DFT results

| crystal | symmetry | system | expt. | theory | result |
|---|---|---|---|---|---|
| SrAg4As2 | R-3m | - | a = 4.556 Å (single crystal, single-crystal X-ray diffraction) | PBE | unit-cell parameter a 4.614 Å; unit cell dimension c 24.42 Å; mass density 7.403 g/cc; average nearest-neighbour interatomic distance 2.784 Å; minimum nearest-neighbour distance 2.704 Å |
| AlWMo intermetallic | I4mm, #107 | (100)-oriented surface, film thickness 4.8 Å | - | r2SCAN | mean density of states in a window of roughly ±0.2 eV centred on EF 0.949 states/eV per atom |
| molybdenum trioxide | P6/mmm, #191 | - | MoO3 (α, orthorhombic, Pnma): optical gap 3.1 eV (powder, 298 K, approximate, UV-Vis diffuse reflectance) | PBE0 | calculated VBM–CBM gap 1.59 eV |
| AlGa4P4As(11-20) surface | R3m, #160 | film thickness 5.8 Å | - | WC | calculated direct band gap 0.435 eV |